Pb<sub>2</sub>ZrNbO<sub>6</sub> (space group P4/mmm), at a pressure of 8 GPa
functional: SevenNet-l3i5 (machine-learned potential)
cell volume per atom: 13.8 Å³ per atom

Sb<sub>4</sub>Al<sub>2</sub>P<sub>3</sub>As<sub>3</sub> (space group P3m1), at a pressure of 1 GPa
functional: PET-OMAD-S+D3(BJ) (machine-learned potential)
cell volume per atom: 25.9 Å³ per atom

SiO2 (space group Fd-3m), +1.2% uniaxial strain along [001]
functional: Vashishta (force field)
cell volume per atom: 17.3 Å³ per atom
experiment: unstrained SiO2 (Fd-3m): volume = 15.04 Å³/atom (diffraction)

HfSi3O8 (space group C2)
functional: DFT (PBE)
cell volume per atom: 16.7 Å³ per atom

Ta<sub>2</sub>CO (space group P-6m2)
functional: DFT (PBEsol)
cell volume per atom: 11.1 Å³ per atom

columbite-type tin(IV) oxide
functional: DFT (PBEsol)
remark: doubtful
cell volume per atom: 11.9 Å³ per atom
experiment: SnO2 (P42/mnm): volume = 11.91 Å³/atom (diffraction)

BeLa<sub>3</sub>PS<sub>4</sub> (space group P-43m), +2.4% (111) biaxial strain
functional: DFT (PBEsol)
cell volume per atom: 25.6 Å³ per atom

HfZrVO<sub>6</sub> (space group P3m1)
functional: DFT (PBEsol)
cell volume per atom: 10.0 Å³ per atom

naquite (iron monosilicide), at a pressure of 6 GPa
functional: MACE-MPA-0 (machine-learned potential)
cell volume per atom: 10.4 Å³ per atom

Fe (space group Fm-3m)
functional: WC
cell volume per atom: 10.0 Å³ per atom
experiment: volume = 11.58 Å³/atom (diffraction)

NaAsNF (space group R3m)
functional: SevenNet-0+D3(BJ) (machine-learned potential)
cell volume per atom: 12.9 Å³ per atom

BaSrZr2O6 (space group R3m), +0.75% biaxial strain in the (0001) plane
functional: MACE-MPA-0 (machine-learned potential)
cell volume per atom: 15.3 Å³ per atom

lead zirconate titanate 50/50 (space group Pmm2)
functional: vdW-DF-cx
cell volume per atom: 13.6 Å³ per atom

Pt2ZnAg (space group P4/mmm), -2% biaxial strain in the (001) plane
functional: DFT (PBE)
cell volume per atom: 15.5 Å³ per atom

Cs2HfI6 (space group Fm-3m), +2% biaxial strain in the (110) plane
functional: RPBE
cell volume per atom: 57.9 Å³ per atom
experiment: unstrained Cs2HfI6 (Fm-3m): volume = 43.46 Å³/atom (diffraction)

Si<sub>2</sub>CGe (space group P-6m2), at a pressure of 8 GPa
functional: rev-vdW-DF2
cell volume per atom: 14.4 Å³ per atom

CuFeMnO<sub>4</sub> (space group Imma)
functional: PET-OMat-S (machine-learned potential)
remark: doubtful: it relaxed to a cell whose proportions differ from the given one's by over 8%
cell volume per atom: 10.9 Å³ per atom

CdSbSnBr (space group Pmmn)
functional: DFT (PBEsol)
cell volume per atom: 27.4 Å³ per atom

Mg3NiO4 (space group Pm-3m)
functional: DFT (PBEsol)
remark: not the ground state
cell volume per atom: 9.1 Å³ per atom

CaZrPt<sub>4</sub> (space group F-43m)
functional: DFT (PBEsol)
cell volume per atom: 17.7 Å³ per atom

hcp Rh (space group P63/mmc)
functional: r2SCAN meta-GGA
cell volume per atom: 13.8 Å³ per atom
experiment: Rh (Fm-3m): volume = 13.75 Å³/atom (diffraction)

LaYPt4Si4 (space group P4mm)
functional: PET-MAD-S 1.6 (machine-learned potential)
cell volume per atom: 17.7 Å³ per atom

Sc<sub>2</sub>In<sub>2</sub>GaN<sub>5</sub> (space group R3m)
functional: DFT (PBEsol)
cell volume per atom: 11.4 Å³ per atom

In<sub>2</sub>AlN<sub>3</sub> (space group Cmc2<sub>1</sub>)
functional: SevenNet-0 (machine-learned potential)
cell volume per atom: 14.1 Å³ per atom

Sc<sub>2</sub>Ge<sub>2</sub>Te<sub>5</sub> (space group P-3m1), uniaxially strained by -3.6% along [0001]
functional: rev-vdW-DF2
cell volume per atom: 28.0 Å³ per atom

NbTaRuCo5 (space group Pmm2), at 2.5 GPa
functional: r2SCAN meta-GGA
cell volume per atom: 12.1 Å³ per atom

SrCaNi<sub>5</sub>Zn<sub>5</sub> (space group Cmm2), uniaxially strained by -3% along [100]
functional: DFT-LDA
cell volume per atom: 14.4 Å³ per atom

ScGaO<sub>3</sub> (space group R32), at a pressure of 4 GPa
functional: DFT (PBE)
cell volume per atom: 10.8 Å³ per atom

α-anhydrous magnesium chloride (space group R-3m)
functional: PET-OMat-S+D3(BJ) (machine-learned potential)
cell volume per atom: 22.1 Å³ per atom
experiment: volume = 21.88 Å³/atom (diffraction)

In3Pb2 (space group C2/m)
functional: MACE-MPA-0 (machine-learned potential)
remark: doubtful
cell volume per atom: 29.2 Å³ per atom

NiFe<sub>2</sub> (space group Fm-3m)
functional: SevenNet-0 (machine-learned potential)
cell volume per atom: 13.3 Å³ per atom

Au3Cu2Ag3 (space group P-4m2), -3% biaxial strain in the (001) plane
functional: DFT (PBE)
cell volume per atom: 16.2 Å³ per atom